DFT results

- Ta1 Ti1 W2 (Pmmm, #47): DFT (PBEsol) atomic volume 16.1 Å³ per atom
- Ba1 Mg1 Si1 (Pnma, #62): DFT-LDA (remark: doubtful: the gap is so narrow that the bands may be crossed or inverted) theoretical direct gap E$_g$,dir 0.104 eV
- Ga1 Ni1 Y2 (P4/mmm, #123): MACE-MPA-0 (machine-learned potential) formation enthalpy -0.49 eV atom⁻¹
- Ga2AlP2As (Imm2): GFN1-xTB (tight binding) Debye temperature from elastic wave velocities 360.7 K
- magnesium metaphosphate (C2/m, #12): HSE06 hybrid DFT formation enthalpy -2.26 eV atom⁻¹
- NiCu (R-3m): r2SCAN meta-GGA (remark: without LO-TO splitting) highest-frequency Γ mode without LO–TO splitting 273 cm^-1
- ordered GaP$_{0.4}$As$_{0.4}$Sb$_{0.2}$ (I-4m2, #119): DFT (PBEsol) harmonic average of the effective mass of holes over crystal directions 0.104 m₀, modulus of rigidity (Hill average) 43.10 GPa, isotropic Young's modulus in the Voigt–Reuss–Hill (VRH) scheme 107.5 GPa, elastic stiffness coefficient c$_{11}$ 136.9 GPa, elastic stiffness coefficient c$_{12}$ 25.16 GPa
- lithium hafnium chloride (P-31m, #162): r²SCAN+D3(BJ) minimum optical phonon frequency ω$_{min}$ at the Γ point (imaginary modes negative) 89.25 cm^-1
- Ca1 Cu1 P1 (P6$_3$/mmc, #194): DFT (PBEsol) atomic volume 17.9 Å³ per atom
- Ag1 Au1 Br4 (C2/c, #15): r²SCAN+D3(BJ) formation enthalpy -0.48 eV atom⁻¹
- Ba2 La1 O6 Sb1 (Fm-3m, #225), on the lattice of Ba2HoSbO6: PBE0 theoretical direct gap E$_g$,dir 6.881 eV
- BaSiCl5F (I4mm): DFT (PBEsol) (remark: doubtful) harmonic average of the effective mass of holes over crystal directions 2.479 m₀
- O6 Pb3 Si1 (R-3, #148): DFT (PBEsol) compression modulus 133 GPa
- Ag2 Ga1 Sr1 (R-3m, #166): PET-OMAD-S (machine-learned potential) minimum optical phonon frequency ω$_{min}$ at the Γ point (imaginary modes negative) 33.63 cm^-1
- CsCl-type RhIn, -1% biaxial strain in the (001) plane: HSE03 DOS within ~0.2 eV of E$_F$ 0.339 states/eV per atom, average electron speed at the Fermi level 6.361 10⁵ m/s, strain energy per atom -1.844 meV per atom, average in-plane stress (σ$_{xx}$ + σ$_{yy}$)/2 (tensile > 0) 1.103 GPa
- In1 O2 Rb1 (R-3m, #166), +3% uniaxial strain along [0001]: SevenNet-0 (machine-learned potential) strain energy per atom 5.841 meV per atom, uniaxial normal stress (compression negative) 3.850 GPa
- TaRuNiCu (Pmmm), -1.6% biaxial strain in the (001) plane: r2SCAN meta-GGA DOS within ~0.2 eV of E$_F$ 0.179 states/eV per atom, average electron speed at the Fermi level 4.276 10⁵ m/s, strain energy per atom 9.469 meV per atom, average in-plane stress (σ$_{xx}$ + σ$_{yy}$)/2 (tensile > 0) -7.447 GPa
- S2 Se1 Zn3 (R3m, #160), +1.5% biaxial strain in the (0001) plane: PBEsol+U atomic volume 20.2 Å³ per atom
- ordered Zn$_{0.5}$Cd$_{0.5}$S$_{0.5}$Se$_{0.5}$ (Cm, #8), -1% biaxial strain in the (001) plane: TASK theoretical direct gap E$_g$,dir 2.608 eV [experiment: Zn0.5Cd0.5S0.5Se0.5 (wurtzite, P63mc): band gap 2.45 eV (film, 300 K, optical transmission)]
- Cd4 Se5 Sn1 (I4/mmm, #139), +1% uniaxial strain along [110]: HISS DOS within ~0.2 eV of E$_F$ 0.074 states/eV per atom, strain energy per atom 0.731 meV per atom, uniaxial normal stress (compression negative) 0.976 GPa
- In1 Ni1 Sn1 (F-43m, #216): DFT (PBEsol) (remark: without LO-TO splitting) highest-frequency Γ mode without LO–TO splitting 180 cm^-1
- B1 Mg2 O1 Sc6 (Fm-3m, #225): MS0 (remark: doubtful: the average over energy may be far from the value at the Fermi level itself, and can even change the other way) DOS within ~0.2 eV of E$_F$ 0.926 states/eV per atom
- Cd1 Cu1 Pd2 (Fm-3m, #225): r2SCAN meta-GGA DOS within ~0.2 eV of E$_F$ 0.219 states/eV per atom, average electron speed at the Fermi level 8.714 10⁵ m/s
- SiSn (P63mc), at 2 GPa: DFT (PBEsol) minimum optical phonon frequency ω$_{min}$ at the Γ point (imaginary modes negative) 39.49 cm^-1, κ$_l$,avg (300 K) 52.99 W m⁻¹ K⁻¹, basal-plane (⊥ c) lattice thermal conductivity at room temperature 55.43 W m⁻¹ K⁻¹, κ$_L$,c(300 K) 48.12 W m⁻¹ K⁻¹, direction-averaged lattice contribution to the thermal conductivity at room temperature with every element isotopically pure 61.50 W m⁻¹ K⁻¹